Calculated properties

* Ti₂V₃Fe (No. 166): GGA-PBEsol density of states within about 0.4 eV of the Fermi level 1.055 states/eV per atom, shear modulus (Hill average) 64.02 GPa, Young's modulus (Hill average) 172.3 GPa, elastic constant C11 259.3 GPa, elastic constant C12 131.2 GPa, elastic constant C13 154.9 GPa
* Ti₂CrIr (No. 123), neutral titanium-on-iridium antisite defect, 32-atom cell: r²SCAN (remark: doubtful: the average over energy may be far from the value at the Fermi level itself, and can even change the other way) density of states within about 0.4 eV of the Fermi level 0.948 states/eV per atom
* La₆Al₂O (No. 225), neutral interstitial lanthanum, 36-atom cell: HSE density of states within about 0.4 eV of the Fermi level 0.771 states/eV per atom
* In5Bi (R32), neutral O interstitial, 24-atom cell: GGA-PBEsol (remark: doubtful: the cells may differ in a second way, such as a distortion that only some of them made, so their differences needn't come from the stated change) density of states within about 0.4 eV of the Fermi level 0.466 states/eV per atom
* 9R-barium ruthenate (No. 166), oxygen-site hydrogen (site 1 of 2), 1 in 18: r²SCAN density of states within about 0.4 eV of the Fermi level 0.564 states/eV per atom
* CuAl2-type diiron boride: EV93 density of states within about 0.4 eV of the Fermi level 0.651 states/eV per atom, spin polarisation near the Fermi level -27.11 %, largest spin moment on one atom 2.163 μB [experiment: ordered moment 1.9 μB (tetragonal CuAl2-type, for Fe)]
* Ta2Mn3Ge (R-3m), neutral Mn vacancy, 24-atom cell: HSE density of states within about 0.4 eV of the Fermi level 0.578 states/eV per atom, spin polarisation near the Fermi level 8.60 %, net spin moment of the cell 25.8 μB, largest spin moment on one atom 3.508 μB
* VCo₆Ge (No. 123): BEEF-vdW (remark: doubtful) density of states within about 0.4 eV of the Fermi level 1.298 states/eV per atom, spin polarisation near the Fermi level -48.51 %, largest spin moment on one atom 1.380 μB
* Hf₆NS (No. 163), neutral missing nitrogen atom, 32-atom cell: r²SCAN density of states within about 0.4 eV of the Fermi level 0.480 states/eV per atom
* TaPd₇ (No. 12): v2-sregTM density of states within about 0.4 eV of the Fermi level 0.591 states/eV per atom
* Hf₂ZrPd₉ (No. 123), neutral hydrogen interstitial, 24-atom cell: r²SCAN+SOC (remark: doubtful: the average over energy may be far from the value at the Fermi level itself, and can even change the other way) density of states within about 0.4 eV of the Fermi level 0.274 states/eV per atom
* Ti₅Al₂CN₂ (No. 166), neutral missing carbon atom, 40-atom cell: GGA-PBEsol density of states within about 0.4 eV of the Fermi level 0.504 states/eV per atom